DFT results

Crystal & Symmetry & System & Theory & Remark & Result & measured \\
\hline
orthorhombic Ba$_{2}$SiO$_{4}$ & Pnma, orthorhombic & Rb$_{\mathrm{Ba}}$ (7-fold site), 1 out of 8 & DD-r²SCANH & - & calculated max. energy gap near E$_{F}$ 5.801 eV; calculated gap between the highest occupied and lowest unoccupied levels 1.584 eV; cell spin magnetic moment 1 μ_B; maximum local spin moment 0.539 μ_B & - \\
Fe2Ni3 & C2/m & - & hybrid DFT (HSE06) & - & electronic DOS in a window of about ±0.4 eV centered on the Fermi energy 0.333 states/eV per atom; spin polarization near the Fermi level -36.86 %; maximum local spin moment 3.403 μ_B & - \\
Sr4BiTe2Br & I4/mmm & (100) surface, 16.4 Å film & HISS+SOC & - & calculated minimum direct band gap 1.391 eV & - \\
La$_{3}$FeAl$_{3}$Si$_{2}$ & P31m, trigonal & As$_{\mathrm{Si}}$, 1 out of 6 & r²SCAN-L & doubtful: it includes the strain energy of another functional's geometry & ΔE$_{sub}$ -1.3 eV & - \\
pyrite-type IrO$_{2}$ & - & N$_{\mathrm{O}}$, 1 out of 16 & DFT (r2SCAN) & - & a-axis lattice constant 4.900 Å; average distance from the impurity site to the 3 nearest atoms 1.950 Å; relative variation of the volume per atom -0.138 % & - \\
CsFeF$_{4}$ & P4/nmm, tetragonal & Rb$_{\mathrm{Cs}}$ (site 2 of 2), 1 out of 4 & GAM & not the ground state & cell spin magnetic moment 20 μ_B; maximum local spin moment 4.205 μ_B & - \\
AuCu3-type YTl$_{3}$ & Pm$\bar{3}$m, cubic & - & vdW-DF3-opt1 & - & electronic DOS in a window of about ±0.4 eV centered on the Fermi energy 0.491 states/eV per atom & - \\
Mg$_{2}$AgAlSe$_{4}$ & I$\bar{4}$2m, tetragonal & - & hybrid DFT (HSE06) & - & calculated band gap E$_{g}$ 2.9 eV & - \\
FrNiBr$_{3}$ & P6$_{3}$/mmc, hexagonal & neutral Fr$_{\mathrm{i}}$, 30-atom host supercell, chemical potentials taken from the elemental phases & r²SCAN+rVV10 & doubtful: it includes the strain energy of another functional's geometry & formation energy E$_{f}$ 0.4 eV & - \\
Hf$_{3}$Ir$_{3}$GaGe$_{2}$(10$\bar{1}$0) slab & P$\bar{6}$2m, hexagonal & 11.3 Å thin film & DFT (PBEsol) & - & work function φ 4.1 eV & - \\
SrN & C2/m & C substituting for N (6-fold site), 1 in 16 & DFT (PBEsol) & - & ΔE$_{sub}$ 3.7 eV & - \\
A15 Nb3Si & Pm-3n & Pt substituting for Nb, 1 in 24 & PET-OMAD-S (machine-learned potential) & - & ΔE$_{sub}$ -0.6 eV & - \\
PuCl3 & P63/m & - & DFT (r2SCAN) & - & average volume per atom 25 Å^3/atom & volume 24.99 Å³/atom (diffraction) \\
Cu7Ge & Fm-3m & neutral Ge vacancy, 32-atom cell, Ge-rich & r²SCAN+SOC & - & formation energy E$_{f}$ 1.2 eV & - \\
Ta$_{5}$WC$_{6}$(110) slab & C2/m, monoclinic & 8.9 Å thin film & DFT (r2SCAN) & - & work function φ 3.8 eV & - \\
CaCu2GaGe & Imm2 & - & MS-PBEl & - & electronic DOS in a window of about ±0.4 eV centered on the Fermi energy 0.365 states/eV per atom & - \\
ScFe4P2 & P42/mnm & - & hybrid DFT (HSE06) & - & calculated band gap E$_{g}$ 0.0 eV & - \\
Rh & Fm$\bar{3}$m, cubic & - & DFT (r2SCAN) & - & a-axis lattice constant 3.800 Å & a = 3.8 Å (cubic close packed, electrolytically deposited) \\
BaSrPtSi & R3m, rhombohedral & - & PET-MAD-S 1.6 (machine-learned potential) & - & c$_{44}$ 1.25 GPa; polycrystalline Poisson's ratio ν (Hill average) 0.332 & - \\
stishovite (SiO$_{2}$) & - & Be$_{\mathrm{Si}}$, 1 out of 16 & DFT (PBEsol) & - & ΔE$_{sub}$ 5.2 eV & - \\
TiGeO$_{4}$ & Pmmm, orthorhombic & N$_{\mathrm{O}}$ (next to 3 Ge), with 3.12% nitrogen & DFT (r2SCAN) & - & cell spin magnetic moment 1 μ_B; maximum local spin moment 0.747 μ_B & - \\
Ta$_{2}$Cr(001) slab & I4/mmm, tetragonal & 19.3 Å thin film & DFT (r2SCAN) & - & work function φ 4.2 eV & - \\
VCu$_{2}$ & I4/mmm, tetragonal & - & DFT (PBEsol) & - & c$_{13}$ 146.6 GPa; c$_{33}$ 257.9 GPa; c$_{44}$ 115.7 GPa; polycrystalline Poisson's ratio ν (Hill average) 0.346; polycrystalline P-wave velocity 5.631 km s⁻¹; polycrystalline transverse sound velocity 2.730 km s⁻¹ & - \\
La$_{2}$Ir$_{3}$Ga & R$\bar{3}$m, rhombohedral & Ni$_{\mathrm{Ir}}$, 1 out of 12 & hybrid DFT (HSE06) & - & electronic DOS in a window of about ±0.4 eV centered on the Fermi energy 0.392 states/eV per atom & - \\
WAs2 & C2/m & bromine replacing arsenic (6-fold site), 1 in 24 & DFT (PBEsol) & doubtful: the cell isn't fully relaxed & electronic DOS in a window of about ±0.4 eV centered on the Fermi energy 0.478 states/eV per atom & - \\
TaMo$_{6}$(11$\bar{2}$0) slab & R$\bar{3}$, rhombohedral & 17.6 Å thin film & r²SCAN+SOC & - & electronic DOS in a window of about ±0.2 eV centered on the Fermi energy 0.674 states/eV per atom & - \\
NbWMoSe$_{6}$ & Cm, monoclinic & sheet, 2L & r²SCAN+D3(BJ)-ATM & doubtful: the average over energy may be far from the value at the Fermi level itself, and can even change the other way & electronic DOS in a window of about ±0.2 eV centered on the Fermi energy 0.444 states/eV per atom & - \\
Hg3Se2Te & Pmm2 & neutral Se vacancy (site 1 of 3), 24-atom cell & DFT (r2SCAN) & - & average displacement of first-nearest-neighbor atoms away from the defect site -0.167 Å; largest displacement of a host atom 0.894 Å & - \\
Sc$_{2}$Zn$_{3}$Al & P6$_{3}$/mmc, hexagonal & neutral V$_{\mathrm{Zn}}$, 36-atom simulation cell & DFT (r2SCAN) & - & average displacement of first-nearest-neighbor atoms away from the defect site -0.014 Å; largest displacement of a host atom 0.099 Å & - \\
BaCrO$_{4}$(110) slab & I4$_{1}$/amd, tetragonal & 11.1 Å thin film & hybrid DFT (HSE06) & - & specific surface energy 0.3 J m-2 & - \\
Ag$_{2}$CuAl$_{2}$ & R$\bar{3}$m, rhombohedral & - & DFT (r2SCAN) & - & a-axis lattice constant 2.863 Å; lattice constant c 32.53 Å; calculated density 7.189 g/cc; ⟨d$_{NN}$⟩ 2.657 Å; shortest interatomic distance d$_{min}$ 2.577 Å & - \\
CsRb$_{2}$IrO$_{4}$ & I$\bar{4}$m2, tetragonal & neutral O$_{\mathrm{i}}$, 32-atom simulation cell & DFT (PBEsol) & - & cell spin magnetic moment 8 μ_B; maximum local spin moment 0.743 μ_B & - \\